Task: estimate the DD-RSH-CAM with spin-orbit coupling result for LiSrSb (Pnma).
Answer: computed electronic band gap 1.13 eV

Q: What does r2SCAN give for Sr3Cd11 (Immm)?
A: The incompressibility is 44 GPa.

Q: What does r2SCAN give for černýite (Cu2CdSnS4)?
A: The density ρ is 4.76 g/cm³, the energy relative to competing phases is 6 meV/atom and the cohesive energy is 3.52 eV per atom.
Experimentally, it has a density of 4.77 g/cm³ (tetragonal, calculated from X-ray cell).

Q: What does r2SCAN give for Zr4Co2In5 (P2/m, No. 10)?
A: The computed electronic band gap is 0.00 eV.

Q: What does r2SCAN give for the Ti4Ir3(21-1) surface (P-1, No. 2)?
A: The specific surface energy is 1.97 J/m^2.

Q: What does TASK give for Ca7SnN6 (Ibam, No. 72)?
A: The computed TASK lowest direct band gap minus fundamental band gap is 0.09 eV.

Q: What does r²SCAN+rVV10 give for Nd3InS6 (Pnnm, No. 58)?
A: The volume is 22.8 A^3/atom.

Task: estimate the r2SCAN result for Sr2CoNiGe2N (Cm, No. 8).
Answer: volume 18.8 A^3/atom

Q: What does HSE06, of the electrons alone, at long wavelengths give for La2ReO5 (I4/m, No. 87)?
A: The n_max − n_min is 0.059 and the index of refraction (n) is 2.130.

Task: estimate the r2SCAN result for the Pt5Ge(13-1) surface (C2/m, No. 12).
Answer: specific surface energy 1.23 J/m^2

Q: What does r2SCAN give for RbSr(CO3)F (P-6m2, No. 187)?
A: The incompressibility is 50 GPa.

Task: estimate the r2SCAN result for the CrB-type HfAl(011) surface.
Answer: specific surface energy 2.04 J/m^2

Task: estimate the rev-vdW-DF2 result for Hf2(CN2)N2 (P-3m1, No. 164).
Answer: density ρ 8.18 g/cm³ and energy relative to competing phases -17 meV/atom

Q: What does r2SCAN give for ZrMoAl (Imma)?
A: The transport spin polarisation Pt (negative for minority spin) is 0.00 %, the smallest unscreened plasma frequency for any polarisation direction is 4.02 eV, the intraband plasma frequency maximised over crystal directions is 4.38 eV, the resistivity scaling figure of merit ρ0 × λ is 11.6 10⁻¹⁶ Ω m², the best-axis resistivity scaling figure of merit ρ0 × λ is 11.4 10⁻¹⁶ Ω m² and the worst-axis ρλ product is 11.9 10⁻¹⁶ Ω m².

Task: estimate the r²SCAN's bands fitted to HSE06's (with spin-orbit coupling) result for Ga2GeSe (I-42d).
Answer: HSE06 band gap of the underlying bands, including spin–orbit coupling 1.06 eV

Q: What does r2SCAN give for the (21-3) surface of Gd2Fe12P7 (Pm)?
A: The specific surface energy is 1.40 J/m^2.

Task: estimate the r2SCAN result for FeCo5Al4 (R-3m, No. 166).
Answer: volume 11.4 A^3/atom

Q: What does r²SCAN+rVV10 give for the TlAg2GaSe4(101) surface (I-4, No. 82)?
A: The specific surface energy is 0.43 J/m^2.

Task: estimate the r²SCAN+U result for Nd2NiMnO6 (P21/c, No. 14).
Answer: volume 11.4 A^3/atom

Q: What does r²SCANh give for 8H-ZnS (remark: without LO-TO splitting)?
A: The highest phonon wavenumber at q = 0 (without LO–TO splitting) is 347 cm^-1.
As measured, ZnS (F-43m) has a highest zone-centre phonon of 277.5 cm⁻¹ (16 K, Raman scattering).

Task: estimate the r2SCAN result for MnPt (P4/mmm).
Answer: rigidity modulus 95 GPa and elastic modulus 242 GPa

Q: What does r2SCAN give for Y3Cu5 (Cmcm, No. 63)?
A: The r²SCAN fraction of the positive part of CTE(300 K) compensated by modes with γi < 0 is 0.00 % and the αV/3 at 300 K (r2SCAN, full QHA) is 18.7 ppm/°C.

Task: estimate the r²SCAN+rVV10 result for ordered Mg0.8Zn0.2Te (R3m, No. 160).
Answer: E_f -0.92 eV per atom

Task: estimate the r2SCAN result for Mn3Fe3Ga2 (P-6m2, No. 187).
Answer: computed electronic band gap 0.00 eV